Calculated properties

orthorhombic copper silver sulfide (space group No. 62), Se atom occupying a S lattice site, 1 in every 8 substituted
functional: r2SCAN
lattice constant a: 8.117 Å
lattice constant b: 4.000 Å
lattice constant c: 6.626 Å
mean distance from the doped site to its 5 nearest neighbours: 2.480 Å
change in volume per atom: 0.943 %

rhombohedral AsLi6Sb (space group No. 166)
functional: PBEsol
lattice constant a: 4.455 Å
lattice constant c: 21.80 Å
density: 3.169 g/cm³
mean distance to the nearest neighbour: 2.664 Å
shortest distance between two atoms: 2.603 Å

rhombohedral Al2NbRu4Ti (space group No. 166)
functional: PBEsol
lattice constant a: 4.298 Å
lattice constant c: 21.04 Å
density: 8.868 g/cm³
mean distance to the nearest neighbour: 2.610 Å
shortest distance between two atoms: 2.594 Å

hexagonal lithium zinc antimonide (space group No. 186), S atom occupying a Sb lattice site, x_S = 25%
functional: PBEsol
lattice constant a: 4.399 Å
lattice constant c: 6.741 Å
mean distance from the doped site to its 10 nearest neighbours: 2.799 Å
change in volume per atom: -5.036 %

orthorhombic As8GaIn7 (space group No. 25), Se atom occupying an As lattice site (site 5 of 6), 1 in every 16 substituted
functional: r2SCAN
lattice constant a: 4.329 Å
lattice constant b: 8.570 Å
lattice constant c: 12.12 Å
mean distance from the doped site to its 4 nearest neighbours: 2.697 Å
change in volume per atom: 1.261 %

rhombohedral ClCu3S3Te (space group No. 160)
functional: r2SCAN
lattice constant a: 7.339 Å
lattice constant c: 10.28 Å
observed: a = 7.361, c = 10.401 Å (293 K, diffraction)

hexagonal trilithium phosphide (space group No. 194), Ge atom occupying a P lattice site, 12.5% Ge-doped, under +2% (0001) epitaxial strain
functional: PBEsol
lattice constant a: 4.314 Å
lattice constant c: 7.575 Å
mean distance from the doped site to its 11 nearest neighbours: 2.701 Å
change in volume per atom: 1.050 %

rhombohedral Al2GaIn2N5 (space group No. 160), C atom occupying a N lattice site (next to 3 Ga and 1 In), 1 in every 15 substituted
functional: PBE
lattice constant a: 3.306 Å
lattice constant c: 41.23 Å
mean distance from the doped site to its 4 nearest neighbours: 2.050 Å
change in volume per atom: 0.445 %

monoclinic Fe4Ni (space group No. 12)
functional: PBEsol
lattice constant a: 11.56 Å
lattice constant b: 3.956 Å
lattice constant c: 2.413 Å
density: 8.563 g/cm³
mean distance to the nearest neighbour: 2.409 Å
β of the conventional cell: 97.71 °

monoclinic As2Ga5P2Sb (space group No. 8), Hg atom occupying a Ga lattice site (next to 3 P and 1 Sb), 1 in every 15 substituted
functional: PBE
lattice constant a: 7.029 Å
lattice constant b: 4.061 Å
lattice constant c: 16.94 Å
mean distance from the doped site to its 4 nearest neighbours: 2.625 Å
change in volume per atom: 0.771 %

PbSnS2 (space group Amm2)
functional: r2SCAN+rVV10
lattice constant a: 4.146 Å
lattice constant b: 4.101 Å
lattice constant c: 11.64 Å
density: 6.544 g/cm³
mean distance to the nearest neighbour: 2.636 Å
mean spacing of the layers: 5.821 Å
observed: PbSnS2 (teallite, Pnma): density = 6.36 g/cm³

cubic LiMgSn (space group No. 216)
functional: PBEsol
lattice constant a: 6.349 Å
density: 3.892 g/cm³
mean distance to the nearest neighbour: 2.749 Å
shortest distance between two atoms: 2.749 Å

rhombohedral Cu3SSe3Ta (space group No. 160), Sn atom occupying a Ta lattice site, 1 in every 4 substituted
functional: PBEsol
lattice constant a: 7.801 Å
lattice constant c: 9.765 Å
mean distance from the doped site to its 4 nearest neighbours: 2.542 Å
change in volume per atom: -0.596 %

triclinic CdMg2Te4Zn (space group No. 1), In atom occupying a Zn lattice site (site 2 of 2), 1 in every 4 substituted
functional: PBE
lattice constant a: 8.801 Å
lattice constant b: 8.813 Å
lattice constant c: 9.183 Å
mean distance from the doped site to its 4 nearest neighbours: 2.993 Å
change in volume per atom: 2.224 %

trigonal Hf2S2SeTe (space group No. 156), Lu atom occupying a Hf lattice site (6-fold site), 1 in every 8 substituted
functional: r2SCAN+D3(BJ)
lattice constant a: 3.747 Å
lattice constant c: 12.35 Å
mean distance from the doped site to its 6 nearest neighbours: 2.697 Å
change in volume per atom: -0.258 %

trigonal HfS2Se2Sn (space group No. 156), Sb atom occupying a Se lattice site (next to 3 Hf), x_Sb = 12.5%
functional: PBE+D3(BJ)
lattice constant a: 3.691 Å
lattice constant c: 12.12 Å
mean distance from the doped site to its 3 nearest neighbours: 2.955 Å
change in volume per atom: 0.376 %